Calculated properties

Calculations on MoN [P63/mmc] with DFT (r2SCAN) yield a mean atomic volume of 10.0 Å^3/atom. When MoN (P63mc) is measured, the volume is 10.01 Å³/atom (diffraction).
Calculations on TiGeMoO6 [P-1, triclinic] with hybrid DFT (HSE06) yield a largest local moment of 0.52 μB and a μ_0M of 0.00 T.
Calculations on PtCr6 [C2/m, monoclinic] with DFT (r2SCAN) yield a mean atomic volume of 13.4 Å^3/atom.
With r²SCAN+rVV10, we obtain for Zn3RhSb3 [Pnma, orthorhombic] a theoretical density of 7.73 g/cm3, a ΔE vs. competing phases of 134 meV per atom, an E_coh of 2.89 eV per atom and an electronic DOS g(E_F) of 0.29 per eV per atom.
With r²SCAN+rVV10, we obtain for IrBi2Te5 [R-3m, rhombohedral] a theoretical density of 8.36 g/cm3, a ΔE vs. competing phases of 64 meV per atom, an E_coh of 3.38 eV per atom and an electronic DOS g(E_F) of 0.14 per eV per atom.
Calculations on W3MgCN4 [R3m, rhombohedral] with DFT (r2SCAN) yield a bulk modulus K of 329 GPa.
With r²SCAN+U, we obtain for MoNi2O5 [Ama2, orthorhombic] a total magnetic moment per atom of 0.00 μ_B/atom.
Calculations on GaMn3NbZr [P-3m1, trigonal] (double counting: fixed, bands: r2scan, kelvin: 600) with r²SCAN+DMFT at 600 K with a fixed double counting yield a DMFT magnetic-ion character of the band-edge states (lesser of the two edge values, 0 if there is no gap or a broad band defines it) of 0.00 %.
With r²SCAN+rVV10, we obtain for BiIn2Sb [Cmmm, orthorhombic] a mean atomic volume of 38.3 Å^3/atom.
Calculations on Be2MgP2 [P-3m1, trigonal] with SCAN yield an enthalpy of formation of -0.59 eV per atom.
With r²SCAN+U, we obtain for Cu4SiO6 [C222, orthorhombic] a G-modulus of 33 GPa and a Young's modulus of 92 GPa.
With DFT (r2SCAN), we obtain for PdLaSb [F-43m, cubic] a max. thickness-shear k² of 1.1 %, a highest e31,f of a substrate-clamped film of 0.32 C/m² and a (e31,f²/ε)_max of 0.6 GPa.